DFT results

Task: estimate the BEEF-vdW result for Os2Si3 (Pbcn).
Answer: formation energy -0.41 eV/atom
As measured, Os2Si3 (Pbcn) has a formation enthalpy of -49.5 kcal/mol (298 K).

Task: estimate the vdW-DF3-opt2 result for AlB2-type tantalum diboride (No. 191).
Answer: volume 9.1 Å³/atom
When it is measured, the volume is 8.81 Å³/atom (diffraction).